First-principles data

1. Cs2PaU3O12 (space group R-3m): r²SCAN volume 19.6 Å³ per atom
2. AgK₅I₆ (space group C2/m): r2SCAN+rVV10 volume 39.9 Å³ per atom
3. Hf₂ZnNaF₁₁ (space group C2/m): r²SCAN volume 14.0 Å³ per atom
4. Ni₂V₃WP₆O₂₄ (space group P1): r2SCAN+U volume 12.1 Å³ per atom
5. Na₂Mg₂S₃O₁₂ (space group C2/c): r²SCAN volume 12.5 Å³ per atom
6. Ru4Ir3 (space group P63/m): r²SCAN volume 13.8 Å³ per atom
7. NiAs-type CoSb (space group P63/mmc): r²SCAN volume 16.7 Å³ per atom [measured: volume = 17.03 Å³/atom (diffraction)]
8. AgCu3Se2 (space group C2/m): r²SCAN volume 17.3 Å³ per atom
9. Mn₂CrGeC (space group I4/mcm): r²SCAN volume 11.9 Å³ per atom
10. BiMg₂CaP (space group P3m1): r2SCAN+rVV10 volume 25.4 Å³ per atom
11. InPbLiO₄ (space group Imma): r²SCAN volume 13.6 Å³ per atom
12. Sc₂BiK₃Se₆ (space group C2/m): r2SCAN+rVV10 volume 27.1 Å³ per atom
13. Hf₃C₂Sb (space group P6₃/mmc): r²SCAN volume 15.7 Å³ per atom
14. RhNi₂Mo (space group Pmmn): r²SCAN volume 12.4 Å³ per atom
15. RuCr₅Ta₆ (space group Immm): r²SCAN volume 14.9 Å³ per atom
16. HfIn₂MgO₆ (space group R3): r²SCAN volume 12.1 Å³ per atom
17. PtIr₂Ca₈ (space group Cm): r²SCAN volume 28.8 Å³ per atom
18. Cs4Mo5O15(P2O7) (space group C2221): r²SCAN volume 18.8 Å³ per atom [measured: volume = 18.24 Å³/atom (296 K, diffraction)]
19. Na3AuIn2 (space group Fd-3m): r²SCAN volume 25.7 Å³ per atom [measured: volume = 25.82 Å³/atom (293 K, diffraction)]
20. NpSc₂MnO₈ (space group Cmmm): r²SCAN volume 11.8 Å³ per atom
21. Sr2Ca2Pd15 (space group R-3m): r²SCAN volume 18.1 Å³ per atom
22. Ce2PS (space group I41/amd): r²SCAN volume 25.4 Å³ per atom
23. Ga₂WZr₆ (space group P6̄2m): r²SCAN volume 20.9 Å³ per atom
24. InCuHf₄ (space group P4/mmm): r²SCAN volume 20.3 Å³ per atom
25. Zn₉AgIr₂ (space group P4/mmm): r²SCAN volume 14.0 Å³ per atom
26. Pd₂Rh₂Fe₅ (space group C2/m): r²SCAN volume 13.4 Å³ per atom
27. Zn₆Mg₃Ba₂ (space group Cmmm): r²SCAN volume 25.2 Å³ per atom
28. AgPuH2Cl8 (space group P-1): r2SCAN+rVV10 volume 24.1 Å³ per atom
29. CuF₂ (space group Pbca): r²SCAN volume 11.0 Å³ per atom [measured: CuF2 (P21/c): volume = 11.57 Å³/atom (diffraction)]
30. KNaCmTaO₅ (space group P4/nmm): r²SCAN volume 15.0 Å³ per atom
31. CeSCl (space group P2₁/c): r2SCAN+rVV10 volume 27.5 Å³ per atom
32. AgVO₅As (space group C2/c): r2SCAN+U volume 11.9 Å³ per atom